First-principles data

tetragonal CoPt2(110) surface in I4/mmm, d_slab = 3.8 Å; PBEsol; electron work function: 5.54 eV
1T-PdSe2(11-20) surface, d_slab = 5.6 Å; HISS; electron work function: 5.74 eV; vs measured: PdSe2 (puckered pentagonal layered, Pbca): work function 4.88 eV (film, 20 layers, Kelvin probe force microscopy)
Mn3Co7 in P4/mmm, (101) surface, 7.2 Å film; PBEsol (remark: not the ground state; doubtful); electron work function: 4.42 eV
tetragonal Ru2CoAl3(101) surface in P4/mmm, d_slab = 11.1 Å; mTASK (remark: doubtful: the cells may be in different spin or electronic states, so their differences needn't come from the stated change); electron work function: 3.54 eV
SrMgTiPt2 in I-4m2, (100) surface, 4.3 Å film; r2SCAN; electron work function: 3.07 eV
cubic Hf2MnRh(110) surface in Fm-3m, d_slab = 4.5 Å; HSE06 (remark: doubtful); electron work function: 4.11 eV
HfPdZn2 in F-43m, (110) surface, 8.9 Å film; PBEsol; electron work function: 4.41 eV
monoclinic MoIr5(010) surface in C2/m, d_slab = 7.7 Å; r²SCAN+SOC; electron work function: 5.22 eV
monoclinic IrBiO4(001) surface in P2_1/c, d_slab = 7.3 Å; PBEsol; electron work function: 5.22 eV
Ca2Au6Sb, (10-10)-cut slab, ca. 11 Å thick, in the ordered crystal's own setting, outermost Au sites occupied by Pt; PBEsol; electron work function: 4.04 eV
tetragonal Al2BAs3(100) surface in I-4m2, d_slab = 9.4 Å; LDA; electron work function: 4.98 eV
Hf3Al2, (100)-cut slab, t ≈ 11 Å, outermost Al atoms replaced with Sn; PBEsol; electron work function: 4.01 eV
Sr2Ti2As2OF2 in I4/mmm, (100) surface, 6.0 Å film; LDA; electron work function: 2.85 eV
rhombohedral LaScSe2(11-20) surface in R-3m, d_slab = 15.9 Å; LDA; electron work function: 3.04 eV
V5Co in Cmmm, (010) surface, 18.3 Å film; r2SCAN; electron work function: 4.88 eV
tetragonal SrCa2Au3(110) surface in P4/mmm, d_slab = 10.3 Å; PBEsol; electron work function: 2.72 eV
rhombohedral V2Mo2Al3(0001) surface in R-3m, d_slab = 18.4 Å; PBEsol+SOC; electron work function: 4.39 eV
tetragonal La2Rh2Pd(100) surface in P4/mbm, d_slab = 3.7 Å; HSE06; electron work function: 2.67 eV
orthorhombic NiCu3(001) surface in Pmmn, d_slab = 8.6 Å; BEEF-vdW; electron work function: 5.01 eV
rhombohedral Pd(0001) surface in R-3m, d_slab = 13.6 Å; rVV10; electron work function: 5.52 eV; vs measured: Pd (Fm-3m): work function 5.12 eV (given as chemical potential of solid metal)
tetragonal MgZr2Pt(110) surface in P4mm, d_slab = 4.7 Å; r²SCAN+SOC; electron work function: 3.68 eV
hexagonal TiCu2(10-10) surface in P6/mmm, d_slab = 14.5 Å; PBEsol; electron work function: 4.86 eV
GeSb2Te4, neutral Ge-on-Te antisite (next to 3 Sb) in a sheet, 28-atom cell; LDA (remark: doubtful); electron work function: 5.32 eV
tetragonal Ti4MoCo3(110) surface in P4/mmm, d_slab = 6.4 Å; HSE06; electron work function: 4.38 eV